Q: What does r2SCAN give for Li6AsS5At (space group P1)?
A: The average volume per atom is 21.1 Å^3/atom.

Task: estimate the r2SCAN result for SrRhAg (space group Imma).
Answer: average volume per atom 20.8 Å^3/atom

Task: estimate the r2SCAN result for Ti4CAs2N (space group P-3m1).
Answer: average volume per atom 13.0 Å^3/atom

Q: What does r2SCAN give for Mg2Zr4Ti (space group Cmmm)?
A: The average volume per atom is 22.9 Å^3/atom.

Q: What does r2SCAN give for CsMgGaF6 (space group Imma)?
A: The average volume per atom is 14.9 Å^3/atom.

Q: What does r2SCAN give for HfZrZn (space group Fmmm)?
A: The average volume per atom is 19.6 Å^3/atom.

Task: estimate the r2SCAN+rVV10 result for TlHgNpBr6 (space group P312).
Answer: average volume per atom 34.2 Å^3/atom

Q: What does r2SCAN give for Pt2NiAl (space group Cmmm)?
A: The average volume per atom is 13.6 Å^3/atom.

Q: What does r2SCAN+U give for LaBi3Ni4O12 (space group P1)?
A: The average volume per atom is 11.8 Å^3/atom.

Task: estimate the r2SCAN+rVV10 result for Ra2PaAs3 (space group C2/m).
Answer: average volume per atom 33.6 Å^3/atom

Task: estimate the r2SCAN result for Sc6Ni5Ge (space group Cmmm).
Answer: average volume per atom 16.1 Å^3/atom

Q: What does r2SCAN+U+rVV10 give for Cs2MnI2Cl2 (space group C2/m)?
A: The average volume per atom is 37.9 Å^3/atom.

Q: What does r2SCAN+rVV10 give for SiPF (space group P3m1)?
A: The average volume per atom is 19.1 Å^3/atom.

Task: estimate the r2SCAN+rVV10 result for Cu3SbTe4 (space group I-42m).
Answer: average volume per atom 27.4 Å^3/atom

Q: What does r2SCAN give for orthorhombic TiNiSi?
A: The average volume per atom is 13.0 Å^3/atom.
Measurements on it find a volume of 13.19 Å³/atom (diffraction).

Q: What does r2SCAN give for Y3Au2In (space group P4/mmm)?
A: The average volume per atom is 24.2 Å^3/atom.

Q: What does r2SCAN give for Ti12NbSn3 (space group Pmmm)?
A: The average volume per atom is 18.0 Å^3/atom.

Task: estimate the r2SCAN+U result for K2BaUI8 (space group P2/m).
Answer: average volume per atom 51.6 Å^3/atom

Q: What does r2SCAN give for Ti2Rh3Sn2 (space group R3m)?
A: The average volume per atom is 17.1 Å^3/atom.

Task: estimate the r2SCAN result for TiV2Fe3 (space group P4/mmm).
Answer: average volume per atom 13.0 Å^3/atom

Task: estimate the r2SCAN+rVV10 result for LuAgP2S6 (space group P-31c).
Answer: average volume per atom 21.9 Å^3/atom

Q: What does r2SCAN give for MgHfPd4Zn2 (space group P4/mmm)?
A: The average volume per atom is 15.4 Å^3/atom.

Q: What does r2SCAN give for VRu2Rh8 (space group C2/m)?
A: The average volume per atom is 13.6 Å^3/atom.

Q: What does r2SCAN+rVV10 give for C4H4CuN2O4Re (space group P21/c)?
A: The average volume per atom is 11.5 Å^3/atom.
In experiments on C4H4CuN2O4Re (P21/c), the volume is 12.24 Å³/atom (193 K, diffraction).

Task: estimate the r2SCAN result for Pd5Pt2In2 (space group C2/m).
Answer: average volume per atom 16.0 Å^3/atom

Task: estimate the r2SCAN result for RbNbF5 (space group C2/c).
Answer: average volume per atom 18.4 Å^3/atom

Q: What does r2SCAN give for Ra3In2O5F2 (space group I4/mmm)?
A: The average volume per atom is 17.5 Å^3/atom.

Task: estimate the r2SCAN result for SrAg10Al2 (space group Fmmm).
Answer: average volume per atom 18.8 Å^3/atom

Q: What does r2SCAN give for Y3AlVS7 (space group P63)?
A: The average volume per atom is 20.6 Å^3/atom.

Task: estimate the r2SCAN+rVV10 result for SiOF2 (space group Pbcm).
Answer: average volume per atom 13.0 Å^3/atom

Task: estimate the r2SCAN+U+rVV10 result for Cs2WCl2F4 (space group C2/m).
Answer: average volume per atom 23.1 Å^3/atom

Q: What does r2SCAN give for Cs2H2SiP4O14 (space group P-1)?
A: The average volume per atom is 14.6 Å^3/atom.
When Cs2H2SiP4O14 (P-1) is measured, the volume is 14.38 Å³/atom (diffraction).